Calculated properties

Within HSE06 hybrid DFT, CdHg4S2Se3 in Imm2 is found to have an atomic volume of 27.9 Å³/atom.
Within r2SCAN meta-GGA, LaLuCo₂Si₂ in Imma, No. 74 (uniaxially strained by +1.2% along [100]) is found to have an atomic volume of 18.6 Å³/atom.
Within vdW-DF-cx, VRh2Cu in Ama2 is found to have a density of electronic states g(E) within roughly 0.2 eV on either side of the Fermi level of 0.538 states/eV per atom.
Y₃GaAlSb₅ in R3m, No. 160 was studied in MS0, where its calculated minimum direct energy gap equals 0.400 eV.
tin(IV) oxide in Cc, No. 9 was studied in DFT (PBEsol), where its formation energy per atom equals -1.31 eV/atom. Experiment gives SnO2 (tetragonal, P42/mnm) a formation enthalpy of -580.7 kJ/mol (298 K).
D019 WIr3 in P63/mmc was studied in PET-OMat-S (machine-learned potential), where its atomic volume equals 14.7 Å³/atom. When it is measured, the volume is 14.35 Å³/atom (diffraction).
CuAgP in F-43m was studied in r2SCAN meta-GGA, where its atomic volume equals 16.1 Å³/atom.
Within PET-MAD-S 1.6 (machine-learned potential), TiV₃ in P4/nmm, No. 129 is found to have a min. optical phonon freq. at Γ (imag. as negative) of 51.91 cm-1.
Within RS-DDH, yttrium vanadate in I4₁/amd, No. 141 is found to have a calculated bandgap energy of 5.06 eV. In the lab, YVO4 (I41/amd) shows an optical gap of 4.0 eV (approximate absorption edge).
Within HSE06 hybrid DFT, Nb₄Ta₃Mo₂ in P3̄m1, No. 164 is found to have a calculated bandgap energy of 0.00 eV.
Within PET-OMAD-S (machine-learned potential), BaSr₂Cu in P4mm, No. 99 is found to have an atomic volume of 39.3 Å³/atom.
SrAs2Se4 in P1 was studied in PET-OMAD-S (machine-learned potential), where its compression modulus equals 21 GPa.